{"compound": "Al3P2As", "space_group": "Imm2", "method": "PET-OMAD-S (machine-learned potential)", "K0 [GPa]": 78}
{"compound": "Pt3S2Se4", "space_group": "Cm", "method": "GFN1-xTB (tight binding)", "remark": "doubtful: it relaxed to a cell whose proportions differ from the given one's by over 8%", "average DOS within approximately ±0.2 eV of the Fermi level [states/eV per atom]": 0.076}
{"compound": "VCr2GaO6", "space_group": "C2", "method": "r2SCAN meta-GGA", "net magnetic moment μ [μ_B/atom]": 0.00}
{"compound": "barium zinc tungstate", "space_group": "Fm-3m", "method": "WC", "electron band mass [m_0]": 1.41}
{"compound": "scandium manganese cobalt telluride (Sc12MnCoTe4)", "space_group": "P-62m", "system": "at 8 GPa", "method": "DFT (PBE)", "calculated Eg [eV]": 0.00}
{"compound": "potassium copper arsenide (K3Cu3As2)", "space_group": "R-3m", "system": "+3% biaxial strain in the (0001) plane", "method": "DFT (PBE)", "electron band mass [m_0]": 0.46}
{"compound": "gallium scandium aluminum nitride (Ga4ScAlN6)", "space_group": "Cm", "system": "-3.6% uniaxial strain along [001], other dimensions held", "method": "PET-MAD-S 1.6 (machine-learned potential)", "strain-induced change in total energy [meV per atom]": 14.39, "uniaxial stress (+ tensile, − compressive) [GPa]": -11.07}
{"compound": "NiO", "space_group": "R-3m", "method": "rigid-ion Morse (force field)", "G_VRH [GPa]": 115.9, "Young's modulus (Voigt–Reuss–Hill average) [GPa]": 289.8, "Poisson's ratio νH in the Hill approximation": 0.250, "longitudinal wave velocity of the polycrystalline aggregate [km/s]": 7.180, "polycrystalline shear wave velocity [km/s]": 4.145, "Debye temperature from elastic constants [K]": 654.0, "expt.": "shear modulus 90.5 GPa (trigonal, single crystal, 296 K, Hill average from single-crystal constants, ultrasonic pulse), Young's modulus 231.9 GPa (single crystal, 298 K, Voigt-Reuss-Hill average of measured pseudocubic elastic constants), Poisson's ratio 0.278 (trigonal, single crystal, 296 K, Hill average from single-crystal constants, ultrasonic pulse), longitudinal speed of sound 6.58 km/s (trigonal, single crystal, 296 K, Hill average from single-crystal constants, ultrasonic pulse), transverse speed of sound 3.651 km/s (trigonal, single crystal, 296 K, Hill average from single-crystal constants, ultrasonic pulse), Debye temperature 571.8 K (trigonal, single crystal, 300 K, from elastic constants, ultrasonic pulse)"}
{"compound": "lanthanum nickel aluminum oxide (La2NiAlO6)", "space_group": "P4/mmm", "method": "SCAN", "net magnetic moment μ [μ_B/atom]": 0.10}
{"compound": "hafnium zirconium tin selenide (HfZrSn2Se8)", "system": "two-dimensional crystal, +1.2% uniaxial strain along a shortest lattice vector", "method": "DFT (PBEsol)", "in-plane strain perpendicular to the loading direction [%]": -0.306}
{"compound": "NbTaAl4 intermetallic", "space_group": "Imma", "method": "DFT-LDA", "average DOS within approximately ±0.4 eV of the Fermi level [states/eV per atom]": 0.411}
{"compound": "Al2CS", "space_group": "R3m", "method": "DFT (PBEsol)", "calculated Eg [eV]": 0.70}
{"compound": "TiGeO4", "space_group": "P-4m2", "system": "at 4 GPa", "method": "DFT (PBE)", "a [Å]": 3.310, "c-axis lattice parameter [Å]": 5.425, "theoretical density [g/cm³]": 5.155, "average nearest-neighbour interatomic distance [Å]": 1.859, "minimum first-shell distance around Ge [Å]": 1.857, "d_max from Ge to its first coordination shell [Å]": 1.857}
{"compound": "PbPSe3", "system": "two-dimensional crystal", "method": "DFT (PBEsol)", "average nearest-neighbour interatomic distance [Å]": 2.378, "distance between the outermost atomic planes [Å]": 3.499, "a [Å]": 6.848, "Se-site bond distance averaged over the first neighbor shell [Å]": 2.210}
{"compound": "manganese zinc lead carbide (Mn6ZnPbC2)", "space_group": "P4/mmm", "system": "on the lattice of Mn6ZnGaC2", "method": "DFT (PBEsol)", "average DOS within approximately ±0.2 eV of the Fermi level [states/eV per atom]": 0.754, "spin polarisation in the vicinity of the Fermi level [%]": -33.66, "largest on-site spin moment [Bohr magnetons]": 1.445}
{"compound": "magnesium zinc oxide (MgZn3O4)", "space_group": "Pm", "method": "DFT (PBE)", "minimum first-shell distance around O [Å]": 1.981, "d_max from O to its first coordination shell [Å]": 2.021}
{"compound": "Ti4WC2N3", "space_group": "R3m", "method": "r2SCAN meta-GGA", "formation enthalpy [eV per atom]": -1.31}
{"compound": "lithium hafnium oxide (Li8HfO6)", "space_group": "R-3", "method": "MACE-MPA-0+D3(BJ) (machine-learned potential)", "volume [A^3/atom]": 8.7}
{"compound": "Sn3Bi2", "space_group": "Pn-3m", "method": "MACE-MPA-0 (machine-learned potential)", "volume [A^3/atom]": 39.6}
{"compound": "MoAlB MAB phase", "space_group": "Cmcm", "system": "at 5 GPa", "method": "r2SCAN meta-GGA", "volume [A^3/atom]": 11.3, "expt.": "MoAlB (Cmcm) at ambient pressure: volume 11.61 Å³/atom (diffraction)"}
{"compound": "barium titanium ruthenium oxide (Ba2TiRuO6)", "space_group": "P4/mmm", "method": "r2SCAN meta-GGA", "remark": "doubtful: it includes the strain energy of another functional's geometry", "formation enthalpy [eV per atom]": -2.72}
{"compound": "Cd2Be2S3Te", "space_group": "P3m1", "method": "DFT (PBE)", "volume [A^3/atom]": 22.1}
{"compound": "PbSi3C2Ge2", "space_group": "P3m1", "method": "r2SCAN meta-GGA", "remark": "doubtful: it includes the strain energy of another functional's geometry", "formation enthalpy [eV per atom]": 0.30}
{"compound": "NiCu2Al", "space_group": "P2/m", "method": "DFT (PBEsol)", "formation enthalpy [eV per atom]": -0.25}